| Crystal | Space group | System | Method | Result | experiment |
|---|---|---|---|---|---|
| HfSn2TiS8 | C2/m | - | DFT-r2SCAN | effective mass of electrons 0.26 mₑ | - |
| C14H10B2Cl4O4 | P-1 | - | r2SCAN+D3(BJ) | ρ 1.667 g/cc; mean nearest-neighbor separation 1.248 angstrom; length of lattice vector b 8.053 angstrom; unit cell dimension c 8.351 angstrom; mean bond length between the B site and its 2 nearest neighbours 1.483 angstrom | - |
| NbTiMoO6 | P3m1 | - | rVV10 | ρ 5.156 g/cc; mean nearest-neighbor separation 2.058 angstrom; cell length a 2.918 angstrom; unit cell dimension c 14.54 angstrom; mean bond length between the O site and its 3 nearest neighbours 2.059 angstrom | - |
| tetrafluoromethane (CF4) | C2/c | external pressure of 8 GPa | r2SCAN+D3(BJ) | cell length a 7.688 angstrom; length of lattice vector b 3.728 angstrom; unit cell dimension c 7.286 angstrom; ρ 3.174 g/cc; mean nearest-neighbor separation 1.318 angstrom; shortest F–X distance (X in the first shell) 1.318 angstrom | CF4 (C2/c): a = 8.435, b = 4.32, c = 8.48 Å (diffraction, on the paper's own axes) |
| ordered Ta0.5Nb0.5As | Pc | - | DFT-PBEsol | mean atomic volume 17 Å³ per atom | - |
| SiSTe | P2/m | - | r2SCAN+SOC | density of states within about 0.2 eV of the Fermi energy 0.150 states/eV per atom | - |
| cadmium zirconate (CdZrO3) | Pnma | - | PET-OMAD-S (machine-learned potential) | mean atomic volume 12 Å³ per atom | - |
| CBr4N2S3 | Pna2_1 | - | r2SCAN+D3(BJ) | lowest optical phonon frequency at Γ (imaginary shown as negative) 30.18 cm^-1 | - |